Calculations on Cu3In5 (Pm) (-0.5% biaxial strain in the (001) plane) with PBEsol yield an a-axis lattice constant of 5.865 Å, a lattice parameter b of 3.313 Å, a lattice constant c of 8.198 Å, a mass density of 8.082 g/cm^3, a mean NN distance of 2.622 Å and a shortest Cu–X distance (X in the first shell) of 2.513 Å.
Calculations on CdMnTe2 (Cm) (+2.4% uniaxial strain along [010]) with PBEsol yield an a-axis lattice constant of 7.605 Å, a lattice parameter b of 4.626 Å, a lattice constant c of 7.641 Å, a mass density of 5.502 g/cm^3, a mean NN distance of 2.706 Å and a shortest Mn–X distance (X in the first shell) of 2.676 Å.
With rev-vdW-DF2, we obtain for Ca2CuO2Cl2 (I4/mmm) an a-axis lattice constant of 3.857 Å, a lattice constant c of 14.96 Å, a mass density of 3.679 g/cm^3 and a mean NN distance of 2.323 Å. Experimentally, Ca2CuO2Cl2 (I4/mmm) has a = 3.868, c = 15.032 Å (single crystal, 293 K, single-crystal X-ray diffraction).
With PBEsol, we obtain for Ni2Cu5 (C2/m) (+2.4% biaxial strain in the (001) plane) an a-axis lattice constant of 8.473 Å, a lattice parameter b of 2.556 Å, a lattice constant c of 7.245 Å, a mass density of 9.231 g/cm^3, a mean NN distance of 2.468 Å and a shortest Cu–X distance (X in the first shell) of 2.465 Å.
With PBEsol, we obtain for TiSiC2 (R3m) (-0.8% uniaxial strain along [11-20]) an a-axis lattice constant of 3.168 Å, a lattice constant c of 16.01 Å, a mass density of 3.598 g/cm^3, a mean NN distance of 1.925 Å, a shortest C–X distance (X in the first shell) of 1.900 Å and a distance from carbon to the furthest atom in its first coordination sphere of 2.070 Å.
Calculations on Ti2WMoC4 (C2/m) with r2SCAN yield an a-axis lattice constant of 10.23 Å, a lattice parameter b of 3.059 Å, a lattice constant c of 5.302 Å, a mass density of 8.602 g/cm^3, a mean NN distance of 2.164 Å and a β (conventional cell) of 99.93 degrees.
Calculations on tetragonal PbTiO3 (-1.6% uniaxial strain along [110]) with PBEsol yield an a-axis lattice constant of 3.833 Å, a lattice constant c of 4.355 Å, a mass density of 7.868 g/cm^3, a mean NN distance of 1.987 Å, a shortest Pb–X distance (X in the first shell) of 2.489 Å and a distance from lead to the furthest atom in its first coordination sphere of 2.787 Å. When unstrained PbTiO3 (P4mm) is measured, the density is 7.94 g/cm³. When unstrained PbTiO3 (tetragonal perovskite, P4mm) is measured, a = 3.903, c = 4.144 Å (298 K).
With PBE+U, we obtain for Na2Li2CrO4 (Cmcm) an a-axis lattice constant of 8.138 Å, a lattice parameter b of 8.297 Å and a lattice constant c of 6.342 Å.
With r2SCAN, we obtain for cubic perovskite RbPbCl3 (Pm-3m) (at 2 GPa) an a-axis lattice constant of 5.519 Å, a mass density of 3.942 g/cm^3, a mean NN distance of 2.988 Å, a shortest Cl–X distance (X in the first shell) of 2.759 Å, a distance from chlorine to the furthest atom in its first coordination sphere of 2.759 Å and a ΔV/V of -6.689 %.
With PBE+D3(BJ), we obtain for BiSbSeTe2 (C2/m) (-3% biaxial strain in the (100) plane) an a-axis lattice constant of 20.41 Å, a lattice parameter b of 4.114 Å, a lattice constant c of 7.135 Å, a mass density of 7.421 g/cm^3, a mean NN distance of 2.969 Å and a shortest Te–X distance (X in the first shell) of 2.940 Å.
With PBEsol, we obtain for Ni2CuZn3 (P4/mmm) (-1% biaxial strain in the (110) plane) an a-axis lattice constant of 2.672 Å, a lattice constant c of 9.807 Å, a mass density of 8.947 g/cm^3, a mean NN distance of 2.471 Å, a shortest Cu–X distance (X in the first shell) of 2.538 Å and a distance from copper to the furthest atom in its first coordination sphere of 2.672 Å.
With PBE, we obtain for Cu2ZnSnSe4 (I-42m) (+1.5% biaxial strain in the (001) plane) an a-axis lattice constant of 5.851 Å, a lattice constant c of 11.30 Å, a mass density of 5.382 g/cm^3, a mean NN distance of 2.473 Å, a shortest Zn–X distance (X in the first shell) of 2.518 Å and a distance from zinc to the furthest atom in its first coordination sphere of 2.518 Å. In experiments on unstrained Cu2ZnSnSe4 (stannite, I-42m), a = 5.681, c = 11.34 Å (300 K) and the density is 5.67 g/cm³ (298 K).
With PBEsol, we obtain for Nb3VSe6 (P6_322) an a-axis lattice constant of 5.965 Å, a lattice constant c of 12.57 Å, a mass density of 6.889 g/cm^3 and a mean NN distance of 2.525 Å.
With PBE, we obtain for WSbBi (Pmn2_1) an a-axis lattice constant of 3.350 Å, a lattice parameter b of 7.177 Å, a lattice constant c of 6.388 Å, a mass density of 11.13 g/cm^3 and a mean NN distance of 2.739 Å.
With PBEsol, we obtain for Re3B (Cmcm) an a-axis lattice constant of 2.882 Å, a lattice parameter b of 9.338 Å, a lattice constant c of 7.278 Å, a mass density of 19.31 g/cm^3 and a mean NN distance of 2.223 Å. Experimentally, Re3B (Cmcm) has a = 2.89, b = 9.313, c = 7.258 Å (diffraction, on the paper's own axes) and a density of 19.66 g/cm³ (X-ray density).
Calculations on a 2D sheet of MoSeTe with PBE yield an a-axis lattice constant of 3.438 Å, a lattice parameter b of 5.938 Å, a mean NN distance of 2.606 Å and a vertical distance between the top and bottom atoms of 3.664 Å.
With PBE, we obtain for W2NiP3 (C2/m) an a-axis lattice constant of 12.66 Å, a lattice parameter b of 3.258 Å, a lattice constant c of 8.527 Å and a β (conventional cell) of 105.0 degrees.
Calculations on open-framework Si (Si24) (-2.4% uniaxial strain along [010]) with PBE yield an a-axis lattice constant of 3.869 Å, a lattice parameter b of 10.49 Å, a lattice constant c of 12.83 Å, a mass density of 2.151 g/cm^3, a mean NN distance of 2.327 Å and a shortest Si–X distance (X in the first shell) of 2.313 Å. In experiments on Si (Cmcm), a = 3.815, b = 10.684, c = 12.628 Å (single crystal, 100 K, single-crystal X-ray diffraction, on the paper's own axes). In experiments on unstrained Si (Si24, Cmcm), the density is 2.163 g/cm³.
Calculations on ScNbSi2 (Pmn2_1) (+2.4% biaxial strain in the (010) plane) with PBEsol yield an a-axis lattice constant of 3.747 Å, a lattice parameter b of 6.746 Å, a lattice constant c of 5.251 Å, a mass density of 4.855 g/cm^3, a mean NN distance of 2.549 Å and a shortest Si–X distance (X in the first shell) of 2.447 Å.
Calculations on Ba2TiSnO6 (P4/mmm) with PBE yield an a-axis lattice constant of 4.119 Å, a lattice constant c of 8.197 Å, a mass density of 6.414 g/cm^3 and a mean NN distance of 2.192 Å.
Calculations on Ni3In2Bi2 (C2/m) (-2.4% biaxial strain in the (010) plane) with PBEsol yield an a-axis lattice constant of 12.25 Å, a lattice parameter b of 4.233 Å, a lattice constant c of 5.249 Å, a mass density of 10.56 g/cm^3, a mean NN distance of 2.596 Å and a shortest Ni–X distance (X in the first shell) of 2.550 Å.
With PBE, we obtain for TiSnS4 (I-4m2) (at 3 GPa) an a-axis lattice constant of 4.896 Å, a lattice constant c of 11.64 Å, a mass density of 3.508 g/cm^3, a mean NN distance of 2.421 Å, a shortest S–X distance (X in the first shell) of 2.352 Å and a distance from sulfur to the furthest atom in its first coordination sphere of 2.511 Å.
With PBEsol, we obtain for HfZrC2 (R-3m) an a-axis lattice constant of 3.280 Å, a lattice constant c of 32.14 Å, a mass density of 9.777 g/cm^3, a mean NN distance of 2.315 Å, a shortest Zr–X distance (X in the first shell) of 2.328 Å and a distance from zirconium to the furthest atom in its first coordination sphere of 2.331 Å.
With PBE, we obtain for InGaSb2 (P3m1) (at 1 GPa) an a-axis lattice constant of 4.494 Å, a lattice constant c of 7.424 Å, a mass density of 5.474 g/cm^3, a mean NN distance of 2.723 Å, a shortest In–X distance (X in the first shell) of 2.802 Å and a distance from indium to the furthest atom in its first coordination sphere of 2.849 Å.
With r2SCAN+D3(BJ), we obtain for 1T-TiSe2 (P-3m1) (+2% biaxial strain in the (0001) plane) an a-axis lattice constant of 3.606 Å, a lattice constant c of 5.938 Å, a mass density of 5.111 g/cm^3, a mean NN distance of 2.561 Å, a shortest Ti–X distance (X in the first shell) of 2.561 Å and a distance from titanium to the furthest atom in its first coordination sphere of 2.561 Å. When unstrained TiSe2 (C6 (CdI2 type), P-3m1) is measured, a = 3.537, c = 6 Å (298 K). When unstrained TiSe2 (hexagonal, P-3m1) is measured, the density is 5.26 g/cm³.
Calculations on ThCr2Si2-type BaRu2As2 (I4/mmm) (-2.25% biaxial strain in the (001) plane) with PBE yield an a-axis lattice constant of 4.101 Å, a lattice constant c of 12.71 Å, a mass density of 7.605 g/cm^3, a mean NN distance of 2.632 Å, a shortest Ba–X distance (X in the first shell) of 3.455 Å and a distance from barium to the furthest atom in its first coordination sphere of 4.475 Å. In experiments on unstrained BaRu2As2 (ThCr2Si2-type tetragonal, I4/mmm), a = 4.152, c = 12.25 Å (300 K, powder XRD).
With r2SCAN, we obtain for W2MoO9 (P4/mmm) an a-axis lattice constant of 3.803 Å, a lattice constant c of 11.41 Å, a mass density of 6.114 g/cm^3 and a mean NN distance of 1.900 Å.
With PBEsol, we obtain for wurtzite GaSb (P63mc) an a-axis lattice constant of 4.309 Å, a lattice constant c of 7.097 Å, a mass density of 5.573 g/cm^3, a mean NN distance of 2.643 Å and a min. NN distance for Ga of 2.643 Å. In experiments on GaSb (zincblende, F-43m), the density is 5.614 g/cm³.
Calculations on MgZnO2 (Cm) (+3% uniaxial strain along [001]) with PBE yield an a-axis lattice constant of 10.55 Å, a lattice parameter b of 6.518 Å, a lattice constant c of 7.957 Å, a mass density of 4.083 g/cm^3, a mean NN distance of 1.995 Å and a shortest Zn–X distance (X in the first shell) of 2.005 Å.
With PBE, we obtain for Zn2SSe (P3m1) (at 2 GPa) an a-axis lattice constant of 3.908 Å, a lattice constant c of 12.81 Å, a mass density of 4.738 g/cm^3, a mean NN distance of 2.375 Å, a shortest Se–X distance (X in the first shell) of 2.424 Å and a distance from selenium to the furthest atom in its first coordination sphere of 2.462 Å.
With PBEsol, we obtain for MnFeNi2 (Pmm2) (-1.2% uniaxial strain along [100]) an a-axis lattice constant of 2.414 Å, a lattice parameter b of 7.154 Å, a lattice constant c of 7.330 Å, a mass density of 8.980 g/cm^3, a mean NN distance of 2.408 Å and a shortest Fe–X distance (X in the first shell) of 2.414 Å.
With PBEsol, we obtain for W4Mo3 (Fmm2) an a-axis lattice constant of 3.145 Å, a lattice parameter b of 4.451 Å, a lattice constant c of 31.14 Å, a mass density of 15.59 g/cm^3, a mean NN distance of 2.720 Å and a shortest Mo–X distance (X in the first shell) of 2.713 Å.